Simulation summary

- Na$_{3}$AsP$_{2}$H$_{18}$ (space group No. 164), biaxial ε$_{∥}$ = +0.75%, (10$\bar{1}$0) plane: hybrid DFT (HSE06) calculated E$_{g}$ 0.92 eV
- B3 AlAs, ε_[111] = -3%, uniaxial: DFT (PBEsol) E(ε) − E(0) 8.154 meV per atom, σ (uniaxial, tension positive) -3.749 GPa
- Fe$_{3}$CoPt$_{4}$ (space group No. 12), uniaxially strained by +1% along [001], zero transverse strain: DFT (PBEsol) DOS within ~0.2 eV of E$_{F}$ 0.655 states/eV per atom, spin polarization around the Fermi energy -41.06 %, maximum local spin moment 3.072 Bohr magnetons
- zincblende GaN (space group No. 216), biaxial ε$_{∥}$ = -2.4%, (110) plane: PET-OMat-S (machine-learned potential) E(ε) − E(0) 16.33 meV per atom, ⟨σ$_{∥}$⟩ (tension positive) -9.565 GPa
- ScBi$_{2}$FeO$_{6}$ (space group No. 146): PBEsol+U net magnetic moment μ 0.50 μ_B/atom
- FeIr2Sn3 (space group Cmmm), on the lattice of FeCo2Sn3: DFT (PBE) DOS within ~0.2 eV of E$_{F}$ 0.757 states/eV per atom, spin polarization around the Fermi energy -62.25 %, maximum local spin moment 1.918 Bohr magnetons
- GdN (space group Fm-3m), +1% biaxial strain in the (110) plane: DFT (PBE) mean atomic volume 15.7 Å³/atom [expt.: unstrained GdN (Fm-3m): volume = 15.62 Å³/atom (diffraction)]
- LuGa$_{3}$O$_{6}$ (space group No. 8): DFT (PBE) (remark: doubtful) ρ 6.261 g/cm³, average Lu-site bond length (4 nearest neighbors) 2.213 Å